Calculated properties

* trigonal InGaSc2N4 (space group P3m1), substitutional Sn impurity at the Ga site, substituted fraction x = 1/4: DFT-LDA computed widest band gap in the vicinity of the Fermi level 1.216 eV, computed HOMO-LUMO gap 0.000 eV
* trigonal LiCaP (space group P31m), neutral P monovacancy (next to 3 Ca and 6 Li), 27 atoms/cell: GGA-PBEsol total magnetic moment per cell 0.926 μ_B, maximum local spin moment 0.034 μ_B
* B27 FeB, (001)-oriented surface, thickness t = 7.9 Å: revPBE magnetization M 0.85 μ_B/atom
* rhombohedral InB2N3 (space group R-3c), sheet, 2 ML: DFT-LDA electron affinity 3.47 eV
* monoclinic ZnH2SeO5 (space group C2/c): MACE-MPA-0 (machine-learned potential) average volume per atom 11.4 Å^3/atom
* monoclinic Y2Te5 (space group P2_1/m), substitutional P impurity at the Te site (site 4 of 5), substituted fraction x = 1/20: SevenNet-0 (machine-learned potential) (remark: doubtful: it includes the strain energy of another functional's geometry) substitution energy 1.52 eV
* monoclinic YSc3AlN5 (space group Cm), substitutional O impurity at the N site (next to 4 Sc and 2 Y), substituted fraction x = 1/15: r²SCAN computed widest band gap in the vicinity of the Fermi level 0.814 eV, computed HOMO-LUMO gap 0.000 eV
* In3Al2GaS6, sheet: HSE (remark: doubtful) electron affinity 4.36 eV
* WC-type VN (space group P-6m2), (11-20) surface, 5.5 Å film: GGA-PBE γ_surf 3.16 J/m2
* monoclinic CoIr2 (space group C2/c), (001)-oriented surface, thickness t = 4.3 Å: GGA-PBEsol computed band gap Eg 0.00 eV
* Zn2SeTe (space group P3m1), (11-20) surface, 4.2 Å film: PBEsol+D3(BJ) ionisation energy 5.83 eV
* monoclinic ZnCdBi4O12 (space group Pm): MACE-MPA-0+D3(BJ) (machine-learned potential) average volume per atom 14.1 Å^3/atom
* trigonal Ga5AlN6 (space group P31m): WC computed widest band gap in the vicinity of the Fermi level 2.021 eV, computed HOMO-LUMO gap 2.021 eV
* Ti (space group Fm-3m), neutral Ti vacancy, 27-atom cell, from the pure elements: PET-OMAD-S (machine-learned potential) E_f 1.62 eV [experimental value: Ti (P63/mmc): vacancy formation energy 1.27 eV]
* PAsO4 (space group Pnma), Ge substituting for P, 1 in 8: PBEsol+U total magnetic moment per cell 1 μ_B, maximum local spin moment 0.662 μ_B
* WMoS4, sheet: SevenNet-l3i5 (machine-learned potential) enthalpy of formation -0.87 eV/atom
* Ga3Ge2 (space group R-3m), (10-11) surface, 7.9 Å film: r²SCAN (remark: doubtful: it includes the strain energy of another functional's geometry) γ_surf 0.29 J/m2
* PdHg, (110) film, ca. 11 Å thick, outermost mercury exchanged for iron: GGA-PBE WF 4.25 eV
* layered LiCoO2, neutral Co monovacancy, 28-atom supercell, elemental reference states: WC (remark: doubtful: it includes the strain energy of another functional's geometry) E_f 2.47 eV
* orthorhombic Ca8Bi3SbO2 (space group Amm2): r²SCAN electron effective mass m* 0.24 m_e
* rhombohedral Mg5S3Se2 (space group R3m), (11-20)-oriented surface, thickness t = 8.2 Å: HSE electron affinity 3.00 eV
* rhombohedral NaBiS2 (space group R-3m), (11-20)-oriented surface, thickness t = 6.1 Å: optB88-vdW computed band gap Eg 0.45 eV [experimental value: NaBiS2 (alloy, Fm-3m): band gap 1.4 eV (nanostructure, optical absorption)]
* NbWMo2S8 (space group P-6m2): PBE+D3(BJ) (remark: doubtful: the cell and its end members may not have kept one structure) ΔH_mix relative to WMoS4 (P-6m2) and NbMoS4 (P-6m2) 3.659 meV/atom
* orthorhombic SiGe (space group Ama2), neutral Ge monovacancy (next to 1 Ge and 3 Si), 32 atoms/cell: r²SCAN (remark: doubtful: a label or description may not fit the structure that was computed) computed HOMO-LUMO gap 0.000 eV